compound & symmetry & case & experimental value & theory & remark & result \\
\hline
Sn$_{3}$STe$_{2}$ & P$\bar{3}$m1 & - & - & SevenNet-l3i5 (machine-learned potential) & - & C$_{44}$ 34.86 GPa; VRH Poisson's ratio 0.289; polycrystalline longitudinal sound velocity 3.492 km/s; transverse acoustic velocity v$_{T}$ in polycrystalline form 1.901 km/s; elastic-constant Debye temperature T$_{D}$ 203.7 K \\
ordered Si$_{3.5}$Ge$_{1.5}$C$_{2}$ & R3m & at 3 gigapascals & - & DFT-PBE & - & mean atomic volume 14 Å^3/atom \\
K$_{2}$LiVS$_{4}$ & Fddd & biaxially strained by -1% in the (001) plane & - & DFT-PBEsol & - & mean atomic volume 25 Å^3/atom \\
Ga$_{2}$AlAs$_{3}$ & P3m1 & biaxially strained by +2.4% in the (0001) plane & - & PET-OMAD-S+D3(BJ) (machine-learned potential) & - & mean atomic volume 23 Å^3/atom \\
ordered Zn$_{0.5}$Hg$_{0.5}$Se$_{0.5}$Te$_{0.5}$ & R3m & - & - & DFT (LDA) & - & mean atomic volume 28 Å^3/atom \\
RbCaBr$_{2}$I & Pmma & - & - & r2SCAN+D4 & - & ΔE$_{f}$ -2.2 eV per atom \\
Ge$_{2}$Sc$_{2}$Te$_{5}$ & R3m & - & - & DFT (LDA) & - & mean atomic volume 27 Å^3/atom \\
MgInB$_{2}$C$_{2}$ & Pmm2 & - & - & PET-OMat-S (machine-learned potential) & without LO-TO splitting & highest phonon wavenumber at q = 0 (without LO–TO splitting) 1222 1/cm \\
SnC$_{3}$ & P$\bar{4}$m2 & - & - & DFT-PBE & - & C$_{33}$ 473.6 GPa; C$_{44}$ 124.3 GPa; VRH Poisson's ratio 0.237; Vickers hardness (empirical model) 18.97 GPa; polycrystalline longitudinal sound velocity 7.685 km/s; transverse acoustic velocity v$_{T}$ in polycrystalline form 4.511 km/s \\
Ag$_{5}$NiSn$_{2}$ & Pmm2 & under uniaxial strain of +2% in the [100] direction, other dimensions fixed & - & DFT-PBEsol & - & density of electronic states g(E) within roughly 0.2 eV on either side of the Fermi level 0.353 states/eV per atom \\
SnSSe & - & sheet & - & DFT-PBEsol & without LO-TO splitting & highest phonon wavenumber at q = 0 (without LO–TO splitting) 327 1/cm \\
PbGeSi$_{4}$N$_{8}$ & Pm & - & - & DFT-PBEsol & - & lowest ω$_{opt}$(Γ) (< 0 if imaginary) 52.71 1/cm \\
Ti & P6/mmm & biaxially strained by -1.6% in the (11$\bar{2}$0) plane & - & GFN1-xTB (tight binding) & without LO-TO splitting & highest phonon wavenumber at q = 0 (without LO–TO splitting) 289 1/cm \\
CsBeNiF$_{6}$ & Imma & - & - & PBE+U & - & mean atomic volume 13 Å^3/atom \\
Mg$_{3}$Zn$_{4}$O$_{7}$ & Cm & Cm-type order, 48% pairs of dissimilar atoms & - & DFT-PBEsol & - & ΔE$_{f}$ -2.0 eV per atom \\
ordered In$_{0.5}$Ga$_{0.5}$As & P3m1 & lattice parameters set to InGaSb$_{2}$ values & - & PBEsol+D3(BJ) & without LO-TO splitting & highest phonon wavenumber at q = 0 (without LO–TO splitting) 194 1/cm \\
ordered ZnS$_{0.5}$Se$_{0.5}$ & P3m1 & - & - & DFT (r2SCAN) & - & effective mass of electrons 0.17 mₑ \\
ordered NbMoGe$_{1.5}$Si$_{2.5}$ & Amm2 & - & - & AM05 & - & density of electronic states g(E) within roughly 0.4 eV on either side of the Fermi level 0.293 states/eV per atom \\
PdPt2Te3 & Cmc21 & -1% biaxial strain in the (001) plane & - & DFT-PBE & doubtful & strain energy per atom 2.538 meV atom⁻¹ \\
Ge3Si3N8 & R3 & - & - & PET-OMat-S+D3(BJ) (machine-learned potential) & - & ΔE$_{f}$ -0.7 eV per atom \\
ScFeGe & P$\bar{6}$2m & - & - & DFT (r2SCAN) & doubtful & mean atomic volume 16 Å^3/atom \\
gamma-Si3N4 & Fd-3m & -1% biaxial strain in the (001) plane & unstrained Si3N4 (P63/m): volume = 10.40 Å³/atom (295 K, diffraction) & DFT-PBE & - & mean atomic volume 8 Å^3/atom \\
Au$_{2}$PdSn$_{3}$ & P$\bar{3}$m1 & - & - & MACE-MPA-0 (machine-learned potential) & - & lowest ω$_{opt}$(Γ) (< 0 if imaginary) 28.39 1/cm \\
ScLiN2I2 & #14 & - & - & DFT-PBE & - & density of electronic states g(E) within roughly 0.4 eV on either side of the Fermi level 0.353 states/eV per atom \\